First-principles data

1. Pr4Ni3O10 (I4/mmm): r2SCAN meta-GGA volume per atom 11.8 Å³/atom
2. cubic Ba₂EuBiO₆ (Fm3̄m): the free ion's multiplets 300 K effective moment of the f-block ion in the free-ion limit 3.1 μB
3. Ba3Se4I2 (C2/c): r2SCAN+rVV10 volume per atom 35.9 Å³/atom
4. orthorhombic RbCN (Imm2), compare: mixture: DFT (PBEsol) PBEsol equilibrium volume 25.68 Å³/atom, energy of formation ΔEf (GGA-PBEsol) -0.204 eV atom⁻¹; vs experimental value: RbCN (Fm-3m): formation enthalpy -117 kJ/mol (298.15 K)
5. hexagonal Sc₂Ta₃N₅ (P6̄m2): r2SCAN meta-GGA calculated density 10.89 g/cm³, energy relative to the most stable decomposition products 9 meV atom⁻¹, cohesive energy 7.34 eV atom⁻¹, density of states at the Fermi level 0.014 per eV per atom
6. K2BaPt2Te4 (Immm): r2SCAN+rVV10 calculated density 6.45 g/cm³, energy relative to the most stable decomposition products 114 meV atom⁻¹, cohesive energy 3.88 eV atom⁻¹
7. orthorhombic LaBiO₂Cl₂ (Pmma): r2SCANh theoretical band gap 5.03 eV
8. orthorhombic CePt (Cmcm): DFT (PBE) ΔEf -1.06 eV atom⁻¹; vs experimental value: formation enthalpy -207.6 kJ/mol, or -1.076 eV/atom (298 K, high temperature calorimetry)
9. orthorhombic EuOS (Cmce): r2SCAN meta-GGA calculated density 6.17 g/cm³, energy relative to the most stable decomposition products 35 meV atom⁻¹, cohesive energy 5.05 eV atom⁻¹, density of states at the Fermi level 0.78 per eV per atom
10. rhombohedral Hf₄O₅S₃ (R3): HSE06 hybrid DFT theoretical band gap 4.23 eV
11. monoclinic Ba₃MnO₄ (P2₁): r2SCAN+rVV10 calculated density 5.68 g/cm³, cohesive energy 5.25 eV atom⁻¹
12. hexagonal GdMgZn (P6̄2m): DFT (PBE) largest local moment 7.09 μB, magnetization 1.25 T, abs(P(EF)) 29 %, E(lowest non-FM order) − E(FM) 15 meV per magnetic atom
13. monoclinic Sc₃NbFe₂Si₄ (Cm): r2SCAN meta-GGA net magnetic moment μ 0.00 μ_B/atom
14. Cs2SbCl6 (P-3m1): r2SCAN meta-GGA calculated density 3.47 g/cm³, energy relative to the most stable decomposition products 20 meV atom⁻¹, cohesive energy 2.90 eV atom⁻¹, density of states at the Fermi level 0.48 per eV per atom
15. rhombohedral Rb₅InPb₈ (R3̄m): HSE06 hybrid DFT theoretical minimum direct energy gap 0.36 eV
16. cubic perovskite RbHgF3 (Pm-3m): r2SCAN meta-GGA ΔEf -2.16 eV atom⁻¹
17. monoclinic V₂Br₅Cl (Cm): r2SCAN+U+rVV10 (remark: the magnetic order is undecided) largest local moment 1.82 μB, magnetization 0.22 T, E(lowest non-FM order) − E(FM) 0.0 meV per magnetic atom
18. tetragonal HgCdSiTe₄ (I4̄): HSE06 hybrid DFT theoretical minimum direct energy gap 1.35 eV
19. cubic Fe₂HfAl (Fm3̄m), spin-unpolarized: r2SCAN meta-GGA calculated density 9.89 g/cm³, cohesive energy 4.95 eV atom⁻¹, density of states at the Fermi level 1.55 per eV per atom
20. rhombohedral Sm₂Zn₆Sb₇ (R3̄m): r2SCAN meta-GGA ΔEf -0.41 eV atom⁻¹
21. tetragonal BiZnO₂Cl (P4mm): r2SCAN meta-GGA ΔEf -1.47 eV atom⁻¹
22. hexagonal LuFe₆Ge₆ (P6/mmm): DFT (PBE) ΔEf -0.28 eV atom⁻¹
23. orthorhombic MnReBr₆ (Imm2): r2SCAN+U+rVV10 net magnetic moment μ 0.00 μ_B/atom
24. monoclinic Ti₄Be₃Si₃ (P2₁/m): r2SCAN meta-GGA calculated density 3.87 g/cm³, energy relative to the most stable decomposition products 22 meV atom⁻¹, cohesive energy 5.00 eV atom⁻¹, density of states at the Fermi level 0.44 per eV per atom
25. tetragonal Ba₃In₂O₆ (I4/mmm): HSE06 hybrid DFT theoretical band gap 2.10 eV; vs experimental value: band gap 2.8 eV (tetragonal, powder)
26. monoclinic Mn₃IrPd₂ (P2/m): DFT (PBE) volume per atom 14.2 Å³/atom
27. orthorhombic Pd₆Bi₃Sb (Pmm2): r2SCAN meta-GGA theoretical band gap 0.00 eV
28. hexagonal TlSnSbSe₃ (P6₃): Slack's formula on r2SCAN+rVV10's elastic constants κL (Slack, 300 K) 0.4 W/m·K
29. tetragonal HgIn₂S₄ (I4̄2m): r2SCAN meta-GGA net magnetic moment μ 0.00 μ_B/atom
30. orthorhombic LaCrS₃ (Cmcm): r2SCAN meta-GGA largest local moment 2.76 μB, magnetization 0.35 T, E(lowest non-FM order) − E(FM) 3.6 meV per magnetic atom
31. hexagonal Lu₃CuBS₆Cl (P6₃mc): r2SCANh theoretical minimum direct energy gap 2.60 eV, calculated density 5.70 g/cm³, energy relative to the most stable decomposition products 82 meV atom⁻¹
32. triclinic Sr₃Co₂O₅(OH)₂·2H₂O (P1): r2SCAN+rVV10 calculated density 4.17 g/cm³, energy relative to the most stable decomposition products 88 meV atom⁻¹, cohesive energy 4.54 eV atom⁻¹